DFT results

Q: What does WC give for Si3CSe8 in C2?
A: The me* is 0.89 m0.

Task: estimate the DFT-PBEsol result for VRh in P4/mmm (at 3 GPa).
Answer: atomic volume 13.0 Å3/atom
In the lab, VRh (P4/mmm) at ambient pressure shows a volume of 13.58 Å³/atom (diffraction).

Q: What does r²SCAN+SOC give for MgLaIrGe2 in F222 (I-4m2 order)?
A: The average DOS within approximately ±0.4 eV of the Fermi level is 0.468 states/eV per atom.

Q: What does HISS give for Mn5Pd in P-3m1 (remark: doubtful)?
A: The calculated bandgap is 0.00 eV.